1. IrNi2Ag in R-3m: PET-OMat-S (machine-learned potential) Voigt–Reuss–Hill shear modulus 79.17 GPa, VRH-averaged elastic modulus E 207.0 GPa, elastic constant C$_{11}$ 336.1 GPa, elastic constant C$_{12}$ 132.1 GPa, elastic constant C$_{13}$ 102.4 GPa, elastic constant C$_{33}$ 279.6 GPa
2. rhombohedral aluminum carbide in R-3m, strained +3.6% in shear between [0001] and [11-20]: MACE-MPA-0+D3(BJ) (machine-learned potential) (remark: without LO-TO splitting) highest optical phonon frequency at Γ 796 cm-1 [lab value: Al4C3 (R-3m): highest zone-centre phonon = 864 cm⁻¹ (the highest of six Raman-active modes, at room temperature, by Raman spectroscopy, on a powder)]
3. PtRu$_{4}$Ti in F-43m: SevenNet-l3i5 (machine-learned potential) Voigt–Reuss–Hill shear modulus 33.95 GPa, VRH-averaged elastic modulus E 97.57 GPa, elastic constant C$_{11}$ 303.3 GPa, elastic constant C$_{12}$ 234.6 GPa, elastic constant C$_{44}$ 33.68 GPa, Hill-averaged Poisson ratio 0.437
4. GaBAsSb in I2$_{1}$2$_{1}$2$_{1}$: revTPSS hole eff. mass (directional harmonic avg.) 0.143 m0
5. PdRuYLa in F-43m: rVV10 cell volume per atom 22.8 A^3/atom
6. Mo$_{4}$TaHf in Cmmm, cell parameters taken from TiTaMo$_{4}$: PBEsol electrical resistivity at 300 K 4.8 micro-ohm cm
7. ZnCdMg$_{2}$Te$_{4}$ in Pmm2, strained +1.12% in shear between [010] and [100]: PBEsol ε$_{s}$ 9.7
8. AgCoTe$_{4}$ in P2/m, at a pressure of 1 GPa: BLYP cell volume per atom 28.4 A^3/atom
9. In$_{2}$CdGeN$_{4}$ in I-42m: PBEsol Voigt–Reuss–Hill shear modulus 60.82 GPa, VRH-averaged elastic modulus E 160.2 GPa, elastic constant C$_{11}$ 202.1 GPa, elastic constant C$_{12}$ 119.8 GPa, elastic constant C$_{13}$ 124.2 GPa, elastic constant C$_{33}$ 175.6 GPa
10. WSSe in R3m, at a pressure of 4 GPa: LDA cell volume per atom 17.0 A^3/atom
11. CrB-type tantalum monoboride, strained +4.5% in shear between [100] and [010]: HSE06 (remark: without LO-TO splitting) highest optical phonon frequency at Γ 617 cm-1
12. CdHgTe$_{2}$ in P3m1: vdW-DF3-opt1 density of states within about 0.2 eV of the Fermi energy 0.540 states/eV per atom